Simulation summary

rhombohedral IrRu6 in R-3m by r2SCAN => lattice constant a 2.681 Å, lattice constant c 46.03 Å, density 13.89 g/cm³, mean distance to the nearest neighbour 2.667 Å
rhombohedral PbTaNbV2O11 in R3m, (0001) plane strained biaxially by -1% by r2SCAN => lattice constant a 5.511 Å, lattice constant c 27.49 Å, density 5.230 g/cm³, mean distance to the nearest neighbour 1.806 Å, shortest distance from Ta to its first shell of neighbours 1.923 Å, longest distance from Ta to its first shell of neighbours 2.010 Å
monoclinic Mg2SnO4 in C2/m, ε_[100] = +1.5%, uniaxial by r2SCAN => lattice constant a 10.97 Å, lattice constant b 3.164 Å, lattice constant c 5.121 Å, density 4.771 g/cm³, mean distance to the nearest neighbour 1.972 Å, shortest distance from O to its first shell of neighbours 1.958 Å [experiment: unstrained Mg2SnO4 (Fd-3m): density = 4.74 g/cm³]
trigonal NiAuAgIn2 in P3m1, ε_[11-20] = -3%, uniaxial by r2SCAN => lattice constant a 4.516 Å, lattice constant c 5.543 Å, density 10.36 g/cm³, mean distance to the nearest neighbour 2.684 Å, shortest distance from Ni to its first shell of neighbours 2.609 Å, longest distance from Ni to its first shell of neighbours 3.274 Å
MgLa3O in Pm-3m, at 0.5 GPa by r2SCAN => lattice constant a 5.108 Å, density 5.693 g/cm³, mean distance to the nearest neighbour 2.766 Å, shortest distance from O to its first shell of neighbours 2.554 Å, longest distance from O to its first shell of neighbours 2.554 Å, change in volume -0.844 %
monoclinic MnTiVS4 in Cm by PBEsol => lattice constant a 12.21 Å, lattice constant b 3.240 Å, lattice constant c 5.819 Å, density 4.514 g/cm³, mean distance to the nearest neighbour 2.313 Å, β of the conventional cell 115.7 °
rhombohedral Hf6NO in R-3, pressure: 1.5 GPa by r2SCAN => lattice constant a 5.543 Å, lattice constant c 15.41 Å, density 13.38 g/cm³, mean distance to the nearest neighbour 2.220 Å, shortest distance from O to its first shell of neighbours 2.249 Å, longest distance from O to its first shell of neighbours 2.249 Å
monoclinic BiSb5S2Te7 in Cm by rVV10 => lattice constant a 22.42 Å, lattice constant b 4.320 Å, lattice constant c 10.35 Å, density 6.040 g/cm³, mean distance to the nearest neighbour 2.974 Å, β of the conventional cell 103.0 °
KInCl3 in R3 by HSE06 => lattice constant a 7.588 Å, lattice constant c 19.65 Å, density 2.646 g/cm³, mean distance to the nearest neighbour 2.713 Å
CuAl2-type Cr2B by PBEsol => lattice constant a 5.083 Å, lattice constant c 4.233 Å, density 6.970 g/cm³, mean distance to the nearest neighbour 2.154 Å [experiment: a = 5.18, c = 4.31 Å (Fe2B type), density = 6.53 g/cm³ (tetragonal)]
orthorhombic Cu2CdSiS4 in Pmn2_1, (010) plane strained biaxially by +0.75% by HSE06 => lattice constant a 7.698 Å, lattice constant b 6.458 Å, lattice constant c 6.314 Å, density 4.188 g/cm³, mean distance to the nearest neighbour 2.238 Å, shortest distance from S to its first shell of neighbours 2.137 Å [experiment: Cu2CdSiS4 (Pmn21): a = 7.609, b = 6.481, c = 6.249 Å (single crystal, 296 K, single-crystal XRD, on the paper's own axes); unstrained Cu2CdSiS4 (low-temperature, orthorhombic, Pmn21): density = 4.2621 g/cm³ (X-ray density)]
monoclinic La2CoSiGe in Cm, ε_[100] = -1.6%, uniaxial by r2SCAN => lattice constant a 10.98 Å, lattice constant b 4.216 Å, lattice constant c 10.96 Å, density 6.425 g/cm³, mean distance to the nearest neighbour 2.623 Å, shortest distance from Ge to its first shell of neighbours 2.471 Å
Ta2Mn3Al in P4/mmm, -2.4% biaxial strain in the (110) plane by PBEsol => lattice constant a 3.028 Å, lattice constant c 8.564 Å, density 11.72 g/cm³, mean distance to the nearest neighbour 2.521 Å, shortest distance from Ta to its first shell of neighbours 2.535 Å, longest distance from Ta to its first shell of neighbours 3.028 Å
rhombohedral HfZrTi2N4 in R3m, pressure: 9 GPa by r2SCAN => lattice constant a 3.085 Å, lattice constant c 30.17 Å, density 8.440 g/cm³, mean distance to the nearest neighbour 2.162 Å, shortest distance from Ti to its first shell of neighbours 2.126 Å, longest distance from Ti to its first shell of neighbours 2.162 Å
orthorhombic C6H13ClN2 in Cmc2_1, pressure: 2 GPa by r²SCAN+D3(BJ) => lattice constant a 6.765 Å, lattice constant c 9.406 Å, density 1.556 g/cm³, mean distance to the nearest neighbour 1.142 Å, shortest distance from H to its first shell of neighbours 1.053 Å, longest distance from H to its first shell of neighbours 1.089 Å [experiment: C6H13ClN2 (Cmc21): a = 7.263, b = 10.065, c = 10.079 Å (120 K, diffraction, on the paper's own axes)]
monoclinic Ti4Co2AgIn4 in P2/m, (001) plane strained biaxially by +1.2% by r2SCAN => lattice constant a 7.324 Å, lattice constant b 3.118 Å, lattice constant c 8.602 Å, density 7.423 g/cm³, mean distance to the nearest neighbour 2.581 Å, shortest distance from Ti to its first shell of neighbours 2.396 Å